Computed values

| crystal | symmetry | experimental value | functional | computed E<sub>g</sub> [eV] |
|---|---|---|---|---|
| Zn3In2S6 | P3m1 | optical gap = 2.74 eV (extrapolated as for an indirect gap, at room temperature, by diffuse reflectance, on a powder) | DD-RSH-CAM with spin-orbit coupling | 1.10 |
| Ba2Ta4Se5S3 | Cm | - | DD-r2SCANH with spin-orbit coupling | 0.94 |
| InNaS<sub>2</sub> | No. 166 | band gap = 2.3 eV | DFT-r2SCAN | 2.30 |
| Hf<sub>3</sub>SrO<sub>6</sub>F<sub>2</sub> | No. 13 | - | r2SCAN+rVV10 | 5.49 |
| RbNi3Te3 | Fmmm | - | r2SCAN+rVV10 | 0.00 |
| LuBiO3 | R3c | - | DFT-HSE06 | 4.20 |
| LuSbO<sub>4</sub> | No. 15 | - | r2SCAN+rVV10 | 2.79 |
| KBS<sub>2</sub>O<sub>8</sub> | No. 1 | - | DFT-HSE06 | 7.50 |